Simulation summary

| compound | symmetry | case | observed | method | remark | result |
|---|---|---|---|---|---|---|
| Cd2Sn3ZnO6 | Cm | neutral Zn interstitial, 24-atom cell, from the pure elements | - | mBEEF | doubtful: it includes the strain energy of another functional's geometry | formation energy 1.44 eV |
| Li5ReO6 | C2/m | Pb_Li (site 1 of 3), 1/20 substitution | - | DFT (PBEsol) | - | total spin magnetic moment of the cell 1 Bohr magnetons; max. atomic spin moment m_s 0.137 Bohr magnetons |
| hexagonal delafossite YCuO2 | - | Ir_Cu, x_Ir = 25% | - | DFT (PBEsol) | doubtful: the moment doesn't fit the electron count, so bands are partly filled on this k-mesh | total spin magnetic moment of the cell 1.156 Bohr magnetons; max. atomic spin moment m_s 0.735 Bohr magnetons |
| TiRu3O8 | P2/m | neutral Ti_Ru (site 2 of 2), supercell size: 48 atoms, reference: pure elements | - | mBEEF | doubtful: it includes the strain energy of another functional's geometry | formation energy -5.42 eV |
| NaZnSO4F | C2/c | Cl_O (site 2 of 2), 1/16 substitution | - | DFT (PBEsol) | - | energy of substitution 2.99 eV |
| BaSrZnSeO6 | F-43m | - | - | hybrid DFT (HSE06) | - | cell volume per atom 12.1 Å3/atom |
| LaRh3In4 | Im-3m | - | - | BEEF-vdW | - | electronic density of states near the Fermi level (within about 0.4 eV) 1.221 states/eV per atom; maximum phonon frequency at Γ (simulation cell) 211.0 cm-1 |
| SrCa2Al | P4/mmm | neutral Sr_Ca, supercell size: 32 atoms, reference: pure elements | - | BEEF-vdW | doubtful: it includes the strain energy of another functional's geometry | formation energy 0.04 eV |
| TiTa3Co7Cu | P3m1 | Ir substituting for Co (next to 6 Co), 1 in 21 | - | r²SCAN+rVV10 | doubtful: it includes the strain energy of another functional's geometry | energy of substitution -0.70 eV |
| Ba2Cu4Zn5 (001) | C2/m | 6.2 Å thick film | - | GAM | doubtful | electronic density of states near the Fermi level (within about 0.2 eV) 0.634 states/eV per atom |
| Ga3AlPSb3 | - | (11-20) slab, approximately 8 Å thick, indexed in the ordered unit cell, with Bi on the outermost Sb sites | - | DFT (PBEsol) | - | conduction band minimum below the vacuum level 3.75 eV |
| TaPtCuZn | F-43m | Fe_Pt, 1/8 substitution | - | r²SCAN+rVV10 | - | electronic density of states near the Fermi level (within about 0.4 eV) 0.461 states/eV per atom |
| Co2Al3 (001) | I4/mmm | 14.1 Å thick film | - | DFT (r2SCAN) | - | net spin moment 0.26 Bohr magnetons per atom |
| 211 MAX phase Nb2AlC | - | - | a = 3.106 Å (powder, X-ray diffraction) | DFT (r2SCAN) | - | a-axis lattice constant 3.104 Å; cell parameter along the c axis 13.94 Å |
| VCo7 | P-6m2 | Fe_Co (site 2 of 3), 1/21 substitution | - | r²SCAN+rVV10 | doubtful | electronic density of states near the Fermi level (within about 0.4 eV) 0.816 states/eV per atom; spin polarization P close to the Fermi level -61.52 %; total spin magnetic moment of the cell 27.74 Bohr magnetons; max. atomic spin moment m_s 2.698 Bohr magnetons |
| Cs2AgIrCl6 (110) | Fm-3m | 14.2 Å thick film | - | DFT (PBEsol) | - | E_vac − E_VBM 5.39 eV |
| RuPt4NiGe4 | Amm2 | neutral V_Ge (next to 1 Ni and 6 Pt), supercell of 30 atoms | - | DFT (r2SCAN) | - | average outward displacement of the defect's nearest neighbors -0.059 Å; largest displacement magnitude among host-lattice atoms 0.136 Å |
| Sc2In3GaN6 | P3m1 | Hg_In (site 1 of 3), 1/9 substitution | - | MACE-MPA-0 (machine-learned potential) | - | energy of substitution 1.72 eV |
| Ti3Pd5 | P4/mmm | Cd_Ti (next to 9 Pd and 5 Ti), x_Cd = 8.33% | - | EV93 | - | electronic density of states near the Fermi level (within about 0.4 eV) 0.692 states/eV per atom |
| ZrSn2Se6 | - | sheet | - | TM | - | conduction band minimum below the vacuum level 5.72 eV |
| Ti3NbFe2 (110) | P4/mmm | 4.1 Å thick film | - | hybrid DFT (HSE06) | - | electronic density of states near the Fermi level (within about 0.2 eV) 0.752 states/eV per atom |
| Mg3ZnO4 | C2/c | neutral V_O (next to 4 Mg and 2 Zn), supercell size: 32 atoms, reference: pure elements | - | r²SCAN+D4 | doubtful: it includes the strain energy of another functional's geometry | formation energy 6.14 eV |
| MgLa2 | Cmcm | (001) surface, 14.3 Å film | - | DFT (r2SCAN) | doubtful: the cells may differ in a second way, such as a distortion that only some of them made, so their differences needn't come from the stated change | E_vac − E_F 3.09 eV |
| Ba2TaN3 (001) | C2/c | 6.6 Å thick film | - | rev-vdW-DF2 | - | conduction band minimum below the vacuum level 2.05 eV |
| HfZr2SnSe8 | P-3m1 | Nb_Hf, 1/4 substitution | - | r²SCAN+D3(BJ) | - | max. atomic spin moment m_s 0.700 Bohr magnetons |
| La2Pd2SiAs | P-6m2 | - | - | DFT (r2SCAN) | - | cell volume per atom 22.6 Å3/atom |
| HfO2 (100) | Pmn2_1 | 8.5 Å thick film | bulk HfO2 (monoclinic, P21/c): smallest direct gap = 5.61 eV (powder, 300 K, diffuse reflectance) | hybrid DFT (HSE06) | - | calculated lowest direct bandgap 4.458 eV |
| V4W (10-11) | R-3m | 10.6 Å thick film | - | optB86b-vdW | doubtful: it includes the strain energy of another functional's geometry | surface formation energy 3.11 J/m² |
| CsNO2 | P3_121 | Ra_Cs, 1/9 substitution | - | DFT (PBEsol) | - | calculated largest energy gap near the Fermi level 2.127 eV; calculated occupied-unoccupied gap 0.039 eV |
| α-CV2 (001) | - | 12.5 Å thick film | - | r²SCAN+D3(BJ) | - | surface formation energy 3.86 J/m² |
| Sr2HgAsSb | Cmc2_1 | - | - | SCAN | doubtful: it includes the strain energy of another functional's geometry | E_f -0.98 eV per atom |
| MgPt2Ga | P6_3/mmc | neutral V_Ga, supercell of 32 atoms | - | DFT (r2SCAN) | - | average outward displacement of the defect's nearest neighbors -0.014 Å; largest displacement magnitude among host-lattice atoms 0.071 Å |